Compound  Space group  System  Functional  Result  experiment
wolframite-type MgWO4  P2/c  -  mBJ  calculated band gap 4.38 eV  band gap = 4.06 eV (wolframite, monoclinic)
Cd6MgZnS6Se2  Fmm2  +1.2% biaxial strain in the (010) plane  PET-MAD-S 1.6 (machine-learned potential)  volume 25.3 Å³/atom  -
Hg3 Sb4 Sc2  P-43m  +2.4% [110] uniaxial strain  revTPSS  hole mass (harmonic mean over directions) 0.115 m_e  -
As4 Cd1 Mg1 Si2  Ama2  -  r2SCAN meta-GGA  formation energy -0.20 eV/atom  -